[EAM (force field)] gamma-TiCu (P4/nmm): mean atomic volume = 14.8 Å³ per atom [expt.: volume = 14.22 Å³/atom (diffraction)]
[DFT (LDA)] cubic HgTe (F-43m, cubic), -1.6% uniaxial strain along [110]: calculated band gap Eg = 0.00 eV [expt.: unstrained HgTe (F-43m): band gap = 0 eV (a semimetal, at an unstated temperature)]
[DFT-r2SCAN] orthorhombic Nb2S5 (Pbam, orthorhombic): formation enthalpy = -0.81 eV/atom
[DFT-PBEsol] hexagonal CoSe (P63/mmc, hexagonal), +0.5% uniaxial strain along [0001]: mean atomic volume = 14.0 Å³ per atom [expt.: unstrained CoSe (P63/mmc): volume = 15.12 Å³/atom (diffraction)]